Simulation summary

La3Si2O [Cmmm]
functional: r²SCAN+rVV10
largest atomic magnetic moment: 0.14 μ_B
magnetization: 0.06 T
abs((N_↑ − N_↓)/(N_↑ + N_↓)) at EF: 16 %

Sc4In2O [I4/mmm, no. 139]
functional: r2SCAN
K0: 83 GPa

IrPt2 [P-3m1, no. 164]
functional: r2SCAN
ΔEf: 0.06 eV/atom

half-Heusler ZrNiBi
functional: r²SCAN+rVV10
K0: 120 GPa

Zr6Sb2N [C2/m, no. 12]
functional: r2SCAN
rigidity modulus: 59 GPa
E-modulus: 154 GPa

Fe3Pd4 [C2/m, no. 12]
functional: r2SCAN
ρ_calc: 10.09 g/cc
ΔE vs. competing phases: 35 meV/atom
cohesive energy: 4.45 eV/atom
Fermi-level density of states: 0.53 per eV per atom

(1 0 -2) CoNi3Ge4 surface [P21/m, no. 11], NSP calculation
functional: RPBE
surface energy γ: 1.23 J m-2

Aurivillius-phase La2Bi2Ti3O12
functional: r2SCAN
magnetization M: 0.00 Bohr magnetons per atom

Ni5AsSe2 [I4/mmm, no. 139]
functional: r2SCAN
rigidity modulus: 21 GPa
E-modulus: 52 GPa

Li4IrO4 [I4/m]
functional: r2SCAN
average volume per atom: 10.4 Å3/atom

TiCu6Zn [Pmm2]
functional: r²SCAN+rVV10
average volume per atom: 12.2 Å3/atom

AlSiTe [R-3m]
functional: DD-r²SCANH with spin-orbit coupling
smallest vertical gap relative to the band gap Eg, both from DD-r2SCANH: 0.31 eV

(1 1 2) Zr4PdGa surface [P4/mcc, no. 124]
functional: r2SCAN
surface energy γ: 1.81 J m-2

(1 1 1) YGe3 surface [Cmcm, no. 63]
functional: r2SCAN
workfunction: 3.74 eV

Na2ZnV2O7 [P-421m, no. 113]
functional: r2SCAN
ΔEf: -2.35 eV/atom

hexagonal La2O3 [P-3m1, no. 164]
functional: HSE06
computed minimum direct band gap: 5.40 eV
computed SOC-corrected band gap: 5.26 eV
ρ_calc: 6.62 g/cc
ΔE vs. competing phases: 19 meV/atom
experiment: band gap = 5.4 eV, density = 6.51 g/cm³ (theoretical full density); La2O3 (C-form, Ia-3): optical gap = 5.6 eV (film, onset of strong absorption, UV absorption edge)

Sr2CoGe2O7 [P-421m]
functional: r²SCAN+U
rigidity modulus: 35 GPa
E-modulus: 92 GPa

AgCd3GaS5 [P1, no. 1]
functional: r²SCAN+rVV10
ΔEf: -0.71 eV/atom

(2 0 1) Sc2Ti2N3 surface [C2/m, no. 12]
functional: r2SCAN
workfunction: 3.06 eV

TbFe2Al [P-3m1, no. 164]
functional: r2SCAN
K0: 93 GPa

(10-12) Ti2GeO6 surface [P-31m, no. 162]
functional: r²SCAN+U+rVV10
ionisation energy: 7.90 eV

Gd3InO6 [Ia-3, no. 206]
functional: r2SCAN
ΔEf: -3.21 eV/atom

(1 1 1) HfNb2Mo surface [F-43m, no. 216]
functional: r2SCAN
surface energy γ: 2.42 J m-2

BeTe [F-43m, no. 216]
functional: the study of doping limits (r²SCAN, against HSE06's band edges)
n-type doping limit below the CBM: 0.62 eV
EF − EV at the p-type doping limit: -0.97 eV
lower of the n-type and p-type doping limits: -0.97 eV

LiAsSe2 [Cc]
functional: HSE06
computed electronic band gap: 0.92 eV
experiment: optical gap = 1.06 eV (at an unstated temperature)

Hf4TaOs5 [P4/mmm], (001) surface
functional: r2SCAN
surface energy γ: 2.93 J m-2

Sr15In16GeO40 [P1, no. 1]
functional: r²SCANh
computed SOC-corrected band gap: 2.22 eV
ρ_calc: 5.73 g/cc
ΔE vs. competing phases: 86 meV/atom

Sb(BF4)F4 [Cmcm]
functional: r²SCAN+rVV10
K0: 15 GPa

YHf44B90 [Cmmm, no. 65]
functional: r2SCAN
ΔEf: -1.06 eV/atom

MgAuZn2 [Fm-3m]
functional: r2SCAN
ΔEf: -0.23 eV/atom

diopside (CaMgSi2O6) [C2/c, no. 15], pH: 7
functional: a Pourbaix diagram (r²SCAN, with tabulated energies of ions and oxides)
aqueous decomposition free energy ΔG_pbx at 1.23 V and pH 7: 0.11 eV/atom
fraction of non-O, non-H atoms dissolved or released as gas at pH 7 and 1.23 V: 100 %
volume of oxygen-bearing solid decomposition products relative to the original volume at 1.23 V and pH 7: 0.0

orthorhombic GeS [Pnma, no. 62]
functional: derived from HSE06, and from the study of doping limits (r²SCAN+rVV10, against HSE06's band edges)
doping-limit window width: 1.29 eV